Q: What does PBEsol give for HgBeS2(100) (Pmn2_1, no. 31) (3.7 Å film)?
A: The EA is 3.85 eV.

Task: estimate the HISS+SOC result for ordered PbSe0.75Te0.25(100) (Imm2, no. 44) (15.5 Å film).
Answer: EA 4.38 eV

Q: What does r²SCAN+rVV10 give for MnTlCl3(001) (Pnma, no. 62) (14.4 Å film)?
A: The EA is 3.32 eV.

Task: estimate the LDA result for a 2D sheet of Ga2Mg2S2Se3 (P-3m1, no. 164) (2 layers).
Answer: EA 4.45 eV

Task: estimate the PBEsol+D3 result for the (010) surface of MgCdZnSe3 (Imm2) (6.2 Å film).
Answer: EA 3.86 eV

Task: estimate the HISS result for a 2D sheet of CrLiBr4 (P2/m, no. 10) (1 layer).
Answer: EA 4.92 eV

Q: What does HSE06 give for the (100) surface of InGa4P4Sb (Imm2) (7.9 Å film)?
A: The EA is 3.75 eV.

Task: estimate the HSE06 result for CuScOS(11-20) (R-3m, no. 166) (3.6 Å film).
Answer: EA 3.18 eV

Q: What does r²SCAN+D3(BJ)-ATM give for MgO2(110) (Pa-3, no. 205) (3.4 Å film)?
A: The EA is 2.56 eV.

Task: estimate the SG4 result for the (11-20) surface of BaCuTeO6 (P312) (10.3 Å film).
Answer: EA 6.49 eV

Q: What does r2SCAN give for ReAcMgO6(11-20) (P312, no. 149) (5.2 Å film)?
A: The EA is 4.55 eV.

Q: What does HSEsol give for Ba2Si(010) (Pnma, no. 62) (10.5 Å film)?
A: The EA is 1.84 eV.

Q: What does r2SCAN give for the (100) surface of ZnTa2O6 (P42/mnm) (7.1 Å film)?
A: The EA is 4.16 eV.

Q: What does HISS give for the (11-20) surface of FrYO2 (P63/mmc) (5.3 Å film)?
A: The EA is 1.00 eV.

Task: estimate the HSE06 result for VTlCs2Se4(100) (I-42m, no. 121) (12.7 Å film).
Answer: EA 3.44 eV

Q: What does LDA give for B4PAs2Sb(11-20) (R3m, no. 160) (6.8 Å film)?
A: The EA is 4.90 eV.

Q: What does r²SCAN+D3(BJ)-ATM give for ordered Ge0.5Si0.5O2(010) (Cmmm, no. 65) (9.2 Å film)?
A: The EA is 5.02 eV.

Q: What does PBEsol give for CdBa2TeO6(110) (Fm-3m, no. 225) (5.9 Å film)?
A: The EA is 4.65 eV.

Q: What does HSE06@PBE give for a 2D sheet of Hg4TeSO8 (P2, no. 3) (2 layers) (remark: doubtful)?
A: The EA is 5.93 eV.

Task: estimate the HISS result for AlMg2NaS4(100) (I-42m, no. 121) (9.0 Å film).
Answer: EA 3.58 eV

Q: What does HSE06+D3 give for a 2D sheet of ZrSe2 (P6_3mc, no. 186) (1 layer)?
A: The EA is 4.98 eV.
As measured, ZrSe2 (P-3m1) has an electron affinity of 5.02 eV ((001) face, photoemission threshold minus known band gap).

Task: estimate the HSEsol result for the (100) surface of Sr3SeTe2 (Immm) (9.1 Å film).
Answer: EA 2.20 eV

Q: What does PBEsol give for the (001) surface of PbO2 (Pnnm) (8.5 Å film)?
A: The EA is 6.49 eV.

Q: What does HSE06 give for Al3InAs2Sb2(11-20) (R3m, no. 160) (6.4 Å film)?
A: The EA is 4.67 eV.